DFT results

B3 MgSe, -2.25% equibiaxial strain in (110), other strain components zero by DFT-PBEsol => energy relative to the unstrained cell 9.510 meV/atom, mean in-plane stress, positive in tension -2.645 GPa
InGa2TeSe2 (space group P3m1) by TASK => hole mass (harmonic mean over directions) 0.366 m_e
AsGa5N3P (space group #44) by DFT-r2SCAN (remark: without LO-TO splitting) => top optical phonon 576 cm-1
AuBiO2 (space group #12) by DFT-r2SCAN => volume 18.1 Å³/atom
N3ScY2 (space group #71) by DFT (LDA) (remark: doubtful: the gap is so narrow that the bands may be crossed or inverted) => calculated smallest direct gap 0.483 eV
SiTiZn (space group #63) by DFT (LDA) => energy of formation -0.40 eV/atom
Cu2NiRh (space group #225) by WC => volume 12.0 Å³/atom
AgCuGaIr (space group #216), cell parameters taken from IrPdCuGa by HSEsol+SOC => calculated band gap 0.00 eV
InNa5O4 (space group #10) by DFT (LDA) => hole mass (harmonic mean over directions) 3.512 m_e
Cr3Si8W (space group #21) by LAK (remark: doubtful: it includes the strain energy of another functional's geometry) => energy of mixing from CrSi2 and WSi2 in the Fddd structure 15.36 meV/atom
Cd2SeTe2Zn (space group #21) by LAK (remark: doubtful: it includes the strain energy of another functional's geometry) => energy of formation -0.52 eV/atom
Li3PO4 (space group I-42m) by AFQMC => cohesive energy 5.042 eV/atom
Al4P3Sb (space group Amm2) by GFN1-xTB (tight binding) => volume 22.1 Å³/atom
Al2CaF2O8Si2Sr (space group #5), (010)-plane biaxial strain: -0.75% by DFT-PBEsol (remark: without LO-TO splitting) => top optical phonon 946 cm-1
CGaW2 (space group #160) by DFT-r2SCAN => volume 13.1 Å³/atom
cubic AsB (space group #216), +1% uniaxial deformation along [001] by DFT-PBEsol (remark: without LO-TO splitting) => top optical phonon 689 cm-1; vs measured: unstrained AsB (zinc blende, F-43m): highest zone-centre phonon 697.7 cm⁻¹ (single crystal, Raman spectroscopy)
Se4Te2Ti3 (space group #156), cell parameters taken from Hf3Se4Te2 by r²SCAN+D3(BJ) => mean distance to the nearest neighbour 2.642 Å, mean distance from the Ti site to its 6 nearest neighbours 2.672 Å
Ga4O8Si (space group #12), +4.5% equibiaxial strain in (001), other strain components zero by DFT-PBEsol => static permittivity 38.6
CdCoS2 (space group #115) by DFT-HSE06 (remark: not the ground state; doubtful: it includes the strain energy of another functional's geometry) => energy of formation -0.54 eV/atom
Mn3Sn (space group #221) by DFT-HSE06 (remark: not the ground state; without LO-TO splitting) => top optical phonon 191 cm-1
AlAuCa (space group #129) by OFR2 => volume 21.6 Å³/atom
RbKNaBi (space group F-43m) by DFT (LDA) => energy of formation -0.44 eV/atom
Ba4Hf3O10 (space group #139) by DFT-HSE06 => calculated smallest direct gap 5.298 eV
Cu4PdSn (space group #216) by DFT-r2SCAN => bulk modulus 140 GPa